First-principles data

Compound & Symmetry & Theory & Remark & E$_{form}$ [eV per atom] & observed \\
\hline
As$_8$Te$_9$ & R$\bar{3}$m, #166 & PBE+D4 & doubtful: it includes the strain energy of another functional's geometry & -0.01 & - \\
LaYbTi$_2$O$_6$ & P4/mmm, #123 & r2SCAN & doubtful: it includes the strain energy of another functional's geometry & -3.60 & - \\
ordered Ga$_{0.6}$Al$_{0.4}$As$_{0.8}$P$_{0.2}$ & R3m, #160 & PBE & - & -0.42 & - \\
In$_5$AlSb$_6$ & Cm, #8 & PBE & - & -0.14 & - \\
fluorite-type PtAl$_2$ & - & PBE & - & -0.89 & formation enthalpy = -252 kJ/mol (quoted from the de Boer and Pretorius compilations) \\
IrRhCo$_2$ & R$\bar{3}$m, #166 & PBE & doubtful: it includes the strain energy of another functional's geometry & 0.09 & - \\
Pb2ZrSnO6 & P4/mmm & LDA & - & -2.26 & - \\
AlB7P8 & Pmm2 & PET-MAD-S 1.6+D3(BJ) (machine-learned potential) & - & 0.03 & - \\